rock-salt sodium fluoride (Fm-3m), -1.5% equibiaxial strain in (111)
functional: PET-OMat-S+D3(BJ) (machine-learned potential)
E(ε) − E(0): 1.686 meV per atom
half-trace of the in-plane stress tensor (compression negative): -1.481 GPa

MnFe₂Co₃ (P4/mmm), (110)-plane biaxial strain: +2.4%, cell clamped out of plane
functional: PBEsol+DMFT
maximum long-time d-shell magnetic moment in the paramagnetic phase: 3.541 μ_B
largest unscreened (instantaneous) d-shell local moment: 3.703 μ_B

KHgBiBr3Cl3 (P1)
functional: SOGGA
calculated VBM–CBM gap: 2.58 eV

Be₃HgTe₄ (P-43m), +1.5% equibiaxial strain in (110)
functional: DFT-LDA
calculated direct band gap: 0.860 eV

ordered Ga₀.₇₅Al₀.₂₅N (P-43m), +1.6% equibiaxial strain in (001)
functional: r2SCAN meta-GGA
calculated VBM–CBM gap: 2.60 eV
measured: Ga0.75Al0.25N (alloy, P63mc): band gap = 3.95 eV (film, 106 nm, 300 K, spectroscopic ellipsometry)

In2B2AsP3 (P3m1)
functional: DFT (PBEsol)
density of states N(E) averaged over approximately EF ± 0.2 eV: 0.358 states/eV per atom

LaCu₂BiO₂S₂ (P4mm), at the lattice parameters of LaCu₂BiO₂Se₂
functional: SevenNet-l3i5 (machine-learned potential)
lowest zone-center optical phonon frequency (negative if imaginary): -31.78 1/cm

ZrNbV₂N₄ (Pmm2)
functional: DFT-LDA
density of states N(E) averaged over approximately EF ± 0.2 eV: 0.488 states/eV per atom

La2NbVO8 (I-4m2)
functional: DFT (PBEsol)
modulus of rigidity (Hill average): 34.16 GPa
Hill-averaged Young's modulus: 93.37 GPa
highest phonon frequency at q = 0 for the cell used in the calculation: 874.3 1/cm
energy of mixing ΔE_mix (reference states: LaVO₄ and LaNbO₄, both in space group I41/amd): 2.089 meV per atom
νH: 0.367
polycrystalline P-wave velocity: 5.761 km s⁻¹

L21 TiCo₂Al
functional: DFT (PBEsol)
lowest zone-center optical phonon frequency (negative if imaginary): 226.2 1/cm

CsSbSe₂ (R3m)
functional: HSE06 hybrid DFT
mean atomic volume: 32.6 A^3/atom
measured: CsSbSe2 (P21/c): volume = 35.65 Å³/atom (diffraction)

CsMgSbBr₆ (P312), 6 GPa
functional: r2SCAN meta-GGA
relative volume change: -23.34 %

ordered HgSi₀.₂₅Ge₀.₇₅ (Pmm2)
functional: r2SCAN meta-GGA
theoretical density: 8.052 g/cm3
⟨dNN⟩: 2.584 Å
a-axis lattice constant: 3.855 Å
length of lattice vector b: 3.914 Å
lattice parameter c: 14.33 Å

ordered Sr₀.₅Ca₀.₅Cu (Fm-3m)
functional: HSE06 hybrid DFT
remark: without LO-TO splitting
top zone-centre optical mode: 166 1/cm

BaMgPd2Zn2 (P-3m1)
functional: PET-OMAD-S (machine-learned potential)
ΔHf: -0.49 eV atom⁻¹

CaSc₂Pd₃ (P4/mmm)
functional: HSE06 hybrid DFT
ΔHf: -0.97 eV atom⁻¹

YLu₃Sb₂Te₂ (Cm)
functional: r2SCAN meta-GGA
average distance between Y and its 6 nearest neighbours: 3.085 Å
average distance between Lu and its 6 nearest neighbours: 3.034 Å

ordered Nb₂Te₀.₅S₀.₅ (Imma)
functional: rVV10
mean atomic volume: 21.2 A^3/atom

Na₅HBr₃F (Cm)
functional: HSE06 hybrid DFT
remark: without LO-TO splitting
top zone-centre optical mode: 725 1/cm

Li₄IClBr₂ (I-4)
functional: r2SCAN meta-GGA
lowest zone-center optical phonon frequency (negative if imaginary): 66.50 1/cm
average electronic part of the relative permittivity: 2.728
long-wavelength index of refraction (isotropic average): 1.651
extraordinary minus ordinary refractive index: 0.000

CaHfO3 (R3c)
functional: SevenNet-0+D3(BJ) (machine-learned potential)
ΔHf: -3.51 eV atom⁻¹
measured: CaHfO3 (Pnma): formation enthalpy = -433 kcal/mol (298 K)

KYIn2I2Cl4 (P1)
functional: PET-OMAD-S (machine-learned potential)
elastic Debye temperature θD: 103.1 K

MgLa₂GeO₆ (R-3), 20 GPa
functional: r2SCAN meta-GGA
lowest zone-center optical phonon frequency (negative if imaginary): 46.54 1/cm

La3PbO2 (Fmmm)
functional: revTPSS
density of states N(E) averaged over approximately EF ± 0.4 eV: 0.448 states/eV per atom

NaRuF₆ (R-3)
functional: r2SCAN meta-GGA
lattice parameter c: 14.74 Å
theoretical density: 3.395 g/cm3
⟨dNN⟩: 1.919 Å
measured: a = 5.31, c = 14.77 Å (powder XRD)

Al₅N₂As₃ (Imm2)
functional: HSE06 hybrid DFT
density of states N(E) averaged over approximately EF ± 0.2 eV: 0.023 states/eV per atom

SbNTe (P2₁/c)
functional: optB88-vdW
remark: doubtful: the cell isn't fully relaxed
mean atomic volume: 34.6 A^3/atom

wurtzite gallium(III) nitride (P6₃mc), [11-20] axis strained uniaxially by +2.4%
functional: DD-r2SCANH
calculated direct band gap: 3.380 eV
measured: unstrained GaN (wurtzite, P63mc): band gap = 3.4 eV (at Γ)

C₂Br₄S₂ (P2₁/c), at the lattice parameters of C₂Cl₄S₂
functional: GW (G₀W₀@PBEsol)
calculated direct band gap: 3.830 eV

TaNb₂Ge₆ (C222)
functional: vdW-DF3-opt1
mean atomic volume: 16.0 A^3/atom

BeZn3Hg2S5Se (Cm)
functional: r2SCAN+rVV10
conduction-band effective mass: 0.15 m_e

AgBiS (Pnma)
functional: PET-OMat-S (machine-learned potential)
modulus of rigidity (Hill average): 6.64 GPa
Hill-averaged Young's modulus: 18.66 GPa
νH: 0.406
polycrystalline P-wave velocity: 2.507 km s⁻¹
shear sound speed (polycrystalline): 0.999 km s⁻¹
elastic Debye temperature θD: 109.6 K